Formula & Space group & System & experimental value & Functional & Result \\
\hline
BeV$_2$O$_6$ & P$\bar{1}$, No. 2 & element: Li & - & r2SCAN+U & capacity on filling it with Li 64 mAh/g \\
PbCu$_{16}$Cd$_8$Si$_7$Te$_8$S$_{24}$ & Cm, No. 8 & (111)-oriented surface & - & r2SCAN & surface energy 0.4 J/m² \\
LiAl2SbO6 & R3 & - & - & HSE06 & calculated band gap 5.0 eV \\
KBiTe2 & Fd-3m & - & - & HSE06 & calculated least direct gap 1.90 eV; calculated band gap with spin-orbit coupling 0.94 eV \\
K$_2$VO(P$_2$O$_7$) & P2$_1$2$_1$2$_1$, No. 19 & - & - & r2SCAN+U & formation energy -2.6 eV per atom \\
CsSi$_3$BP$_4$ & P2$_1$/m, No. 11 & - & - & vdW-DF-cx & density 2.82 g/cm³; energy above competing phases 46 meV/atom \\
osmium digermanide & C2/m, No. 12 & - & - & r2SCAN & formation energy -0.1 eV per atom \\
NiTiF$_8$ & P2$_1$2$_1$2, No. 18 & no spin & - & r2SCAN+rVV10 & shear modulus 22.7 GPa; Young's modulus 56.7 GPa \\
OsTe2 & Pa-3 & - & volume 21.81 Å³/atom (diffraction) & r2SCAN+rVV10 & volume 22 Å³ per atom \\
Ga$_3$AsTe$_3$ & R3m, No. 160 & - & - & a search for surface states (r2SCAN+rVV10) & calculated part of the gap that surface states fill 0.00 eV; calculated reach of filled surface states into the gap 0.00 eV; calculated reach of empty surface states into the gap 0.00 eV \\
LiCuMgSnS$_4$ & Pc, No. 7 & - & - & HSE06 & calculated least direct gap 2.38 eV; density 3.29 g/cm³ \\
Ta$_2$BS$_2$ & R$\bar{3}$m, No. 166 & - & - & r2SCAN+rVV10 & net magnetic moment 0.0 μB per atom \\